First-principles data

* LuCu4In (F-43m): PBE density 9.71 g/cm³, energy above competing phases -56 meV/atom, cohesive energy 3.71 eV/atom, states at Fermi level 0.11 per eV per atom
* ordered Mg0.5Hg0.5F2 (#65): HSE06 volume 13.9 Å³ per atom
* VLi3O4 (#215): r2SCAN density 2.70 g/cm³, energy above competing phases 25 meV/atom, cohesive energy 5.12 eV/atom
* GaTlCs2F6 (#225): r2SCAN density 5.65 g/cm³, energy above competing phases -20 meV/atom, cohesive energy 4.00 eV/atom
* In2Li2GeSe6 (#9), gap: G0W0, wavelength: 589, thickness: 500: r2SCAN+rVV10 theoretical Kane energy of the transition across the least direct gap 0.07 eV
* InAgF4 (#88): HSE06 theoretical least direct gap 2.55 eV
* AgBa2Sb (#225): HSEsol volume 34.8 Å³ per atom
* α′-V2NaO5: HSE06 theoretical band gap 1.18 eV; vs observed: optical gap = 0.9 eV (single crystal, 300 K, ellipsometry)
* MgLi2SiO4 (#7): r2SCAN bulk modulus 91 GPa
* Ru2USi2 (#139): r2SCAN shear modulus 92.4 GPa, Young's modulus 234 GPa
* PtAg2Br6 (#148): HSE06 theoretical least direct gap 2.17 eV
* Ca3Li3SbP2 (#189): PBE formation energy -1.02 eV per atom